First-principles data

1. F48 Ga8 Ta7 V1 (P1): DFT-HSE06 computed energy band gap 1.59 eV
2. Ba1 S4 Si1 Sr1 (Pnma): DFT-HSE06 computed energy band gap 4.00 eV
3. ordered CdTe<sub>0.5</sub>Se<sub>0.5</sub> (P-4m2): DFT-HSE06 computed energy band gap 1.31 eV
4. Lu11 O48 Ta1 Y12 (P1): DFT-HSE06 computed energy band gap 5.11 eV
5. platinous sulfide (P4<sub>2</sub>/m): G0W0 with spin-orbit coupling computed energy band gap 0.85 eV; vs experiment: PtS (P42/mmc): optical gap = 0.8 eV (298 K)
6. Nb2 O17 Zr6 (C2): DFT-HSE06 computed energy band gap 4.46 eV
7. Al1 Cu1 Li2 O4 (P2/m): DFT-r2SCAN computed energy band gap 1.26 eV
8. huntite-type neodymium gallium borate: DFT-HSE06 (remark: 4f levels left out) computed energy band gap 6.61 eV
9. Al1 In11 S36 Y12 (Pm): HSE06+D3 computed energy band gap 3.01 eV
10. ordered In<sub>0.75</sub>Al<sub>0.25</sub>N (Cm): r²SCAN+rVV10 computed energy band gap 0.72 eV
11. MnP-type palladium monosilicide (Pnma): DFT-r2SCAN computed energy band gap 0.00 eV; vs experiment: band gap = 0 eV (B31, a metal, no gap)
12. As4 Ga4 S1 Zn1 (R3m): DD-r²SCANH with spin-orbit coupling computed energy band gap 1.47 eV
13. melilite-type Ca<sub>2</sub>CoSi<sub>2</sub>O<sub>7</sub>: DFT-HSE06 computed energy band gap 4.42 eV
14. NiSi64 (R-3m): r²SCANh computed energy band gap 0.95 eV
15. Cd7 P16 Si8 Sn1 (I-4), spin-unpolarized: r²SCANh computed energy band gap 0.00 eV
16. Be1 O4 Zn3 (I-42m): DFT-HSE06 computed energy band gap 3.38 eV
17. Ga1 O6 Sb1 Sr2 (I4/m): HSEsol computed energy band gap 3.54 eV; vs experiment: band gap = 3.83 eV (B-site ordered tetragonal double perovskite, powder, 300 K, diffuse reflectance)
18. ordered Ga<sub>0.75</sub>Al<sub>0.25</sub>P (P-43m): DFT-HSE06 computed energy band gap 2.30 eV
19. Cu3 Lu1 Pt2 (P6/mmm): r²SCAN+rVV10 computed energy band gap 0.00 eV
20. ottemannite ditin trisulfide (Pnma): evGW0 computed energy band gap 1.56 eV; vs experiment: band gap = 1.1 eV (single crystal, 300 K, indirect, XPS and IPES)
21. weberite cadmium pyroantimonate: DFT-HSE06 computed energy band gap 2.58 eV
22. KAlTe2 (I4/mcm): DD-RSH-CAM with spin-orbit coupling computed energy band gap 2.69 eV
23. Ba1 La2 Se4 (I-42d): DFT-HSE06 computed energy band gap 2.58 eV
24. chalcopyrite CuAlSe2 (I-42d): an optimally tuned hybrid with spin-orbit coupling computed energy band gap 2.60 eV; vs experiment: band gap = 2.6 eV